{"formula": "PtSiSb", "sg": "P213", "xc": "r2SCAN meta-GGA", "ρ_calc [g/cm^3]": 9.70, "signed distance to the hull of all other phases (positive above) [meV per atom]": 134, "cohesive energy (E_coh) [eV/atom]": 4.68, "DOS at the Fermi level [per eV per atom]": 0.52}
{"formula": "Zn2GaSbN4", "sg": "No. 82", "xc": "r2SCAN meta-GGA", "atomic volume [A^3/atom]": 12}
{"formula": "AgCuS (silver copper sulfide)", "sg": "No. 67", "xc": "r2SCAN, averaged at 300 K", "⟨mh*⟩ [m₀]": 0.635}
{"formula": "Sc3ZrCu4", "sg": "No. 229", "xc": "r2SCAN meta-GGA", "enthalpy of formation [eV/atom]": -0.2}
{"formula": "LaInSn2", "sg": "No. 123", "xc": "GGA-PBEsol", "electron-phonon-coupling-weighted log-average phonon energy [meV]": 9.6, "defect-free London length λL [nm]": 40, "clean-limit coherence length [nm]": 1036, "λ⟨ω²⟩ [meV²]": 63, "pair-breaking current density in the absence of defects [MA/cm²]": 6}
{"formula": "Sr3As10P4", "sg": "No. 14", "xc": "r2SCAN+rVV10", "atomic volume [A^3/atom]": 25}
{"formula": "CuC4N3", "sg": "No. 46", "xc": "an optimally tuned hybrid with spin-orbit coupling", "computed bandgap energy [eV]": 4.9}
{"formula": "defect chalcopyrite zinc indium telluride", "xc": "r2SCAN+rVV10", "remark": "without LO-TO splitting", "highest optical phonon frequency at Γ [cm-1]": 182, "observed": "highest zone-centre phonon 171 cm⁻¹ (far-infrared reflectivity)"}
{"formula": "PbSn2Cl6", "sg": "No. 62", "xc": "HSE06 hybrid DFT", "computed minimum direct energy gap [eV]": 4.22}
{"formula": "RbNa2PO4", "sg": "No. 121", "xc": "r2SCAN+rVV10", "enthalpy of formation [eV/atom]": -2.4}
{"formula": "CuTh2Te6", "sg": "No. 6", "xc": "r2SCAN+rVV10", "ratio of the largest to the intermediate principal plasma frequency": 21.0}
{"formula": "YPd2Ge2", "sg": "No. 139", "xc": "PBEsol, quasi-harmonic to first order", "average linear thermal expansion coefficient at 300 K (PBEsol) [10⁻⁶/K]": 12.5, "PBEsol mean coefficient of linear thermal expansion (CLTE) between 300 and 1000 K [10⁻⁶/K]": 12.9, "mode-averaged Grüneisen parameter at 300 K calculated with the PBEsol functional": 2.02, "(∂P/∂T)_V at 300 K from PBEsol [MPa/K]": 4.54}
{"formula": "RaGe2Br6", "sg": "No. 146", "xc": "r2SCAN+rVV10", "ρ_calc [g/cm^3]": 4.34, "cohesive energy (E_coh) [eV/atom]": 3.21}
{"formula": "Na2Ge3P3", "sg": "No. 12", "xc": "r2SCAN meta-GGA", "wave-like tunneling fraction of the lattice thermal conductivity at 300 K calculated with r2SCAN [%]": 10, "highest-to-lowest directional ratio of lattice thermal conductivity κl at 300 K obtained by solving the BTE with r2SCAN force constants": 8.20, "r2SCAN BTE phonon thermal conductivity κph in the direction of poorest heat conduction at 300 K [W/(m·K)]": 0.42, "average frequency-normalised phonon broadening at 300 K at the r2SCAN level [%]": 3.4, "lattice thermal conductivity along the most conductive direction at 300 K (BTE, r2SCAN) [W/(m·K)]": 3.42, "r2SCAN BTE mean free path Λ50 at 50% thermal conductivity accumulation at 300 K [nm]": 14.9}
{"formula": "MgGa2Te4", "sg": "No. 82", "xc": "HSE06, on the structure from r2SCAN+rVV10, of the electrons alone, at long wavelengths", "n_HSE06": 2.724, "birefringence at the HSE06 level": 0.067}
{"formula": "WCrCo2B2", "sg": "No. 31", "xc": "GGA-PBEsol", "enthalpy of formation [eV/atom]": -0.4}